alpha-MoSi2 in I4/mmm | DFT-PBE (remark: without LO-TO splitting) | highest zone-center phonon 425 cm⁻¹; vs measured: highest zone-centre phonon 440 cm⁻¹ (Raman scattering)
γ-CMo | PET-OMat-S (machine-learned potential) (remark: without LO-TO splitting) | highest zone-center phonon 584 cm⁻¹
CaOsS3 in Pnma | MACE-MPA-0 (machine-learned potential) (remark: without LO-TO splitting) | highest zone-center phonon 373 cm⁻¹
ordered Sn0.25Si0.75O2 in Immm | MACE-MPA-0 (machine-learned potential) (remark: without LO-TO splitting) | highest zone-center phonon 910 cm⁻¹
ordered In0.75Ga0.25 in Cmmm, P = 1 GPa | DFT (LDA) (remark: without LO-TO splitting) | highest zone-center phonon 132 cm⁻¹
AgPt2Zn in Pmmm, under biaxial strain of -1% in the (100) plane | PET-MAD-S 1.6 (machine-learned potential) (remark: without LO-TO splitting) | highest zone-center phonon 192 cm⁻¹
ordered Hg0.5Zn0.5Se in P3m1 | PET-OMat-S (machine-learned potential) (remark: without LO-TO splitting) | highest zone-center phonon 194 cm⁻¹
beta-O2Pb in P42/mnm, uniaxial [110] strain of -0.8% | PET-OMat-S (machine-learned potential) (remark: without LO-TO splitting) | highest zone-center phonon 579 cm⁻¹; vs measured: unstrained O2Pb (P42/mnm): highest zone-centre phonon 653 cm⁻¹ (Raman)
CdI2-type HfS2, under biaxial strain of -3% in the (0001) plane | PBE+D3(BJ) (remark: without LO-TO splitting) | highest zone-center phonon 350 cm⁻¹; vs measured: unstrained HfS2 (1T, P-3m1): highest zone-centre phonon 340.2 cm⁻¹ (300 K, Raman scattering)
Al3GaS6 in R3, +2.25% uniaxial strain along [0001] | DFT-PBE (remark: without LO-TO splitting) | highest zone-center phonon 374 cm⁻¹
ordered AlAs0.5Sb0.5 in P3m1, uniaxial [1-100] strain of +1% | PET-OMAD-S+D3(BJ) (machine-learned potential) (remark: without LO-TO splitting) | highest zone-center phonon 362 cm⁻¹
Cd2P2O7 in C2/m | DFT-PBE (remark: without LO-TO splitting) | highest zone-center phonon 1037 cm⁻¹
ordered Ca0.5Sr0.5O2 in I422, uniaxial [001] strain of +3% | vdW-DF2 (remark: without LO-TO splitting) | highest zone-center phonon 727 cm⁻¹
ordered Sn0.4Si0.6 in Cm, under biaxial strain of -1% in the (001) plane | DFT-PBEsol (remark: without LO-TO splitting) | highest zone-center phonon 476 cm⁻¹
In2LaLuO6 in R32 | MACE-MPA-0 (machine-learned potential) (remark: without LO-TO splitting) | highest zone-center phonon 611 cm⁻¹
CHfNW in P3m1 | SevenNet-l3i5 (machine-learned potential) (remark: without LO-TO splitting) | highest zone-center phonon 751 cm⁻¹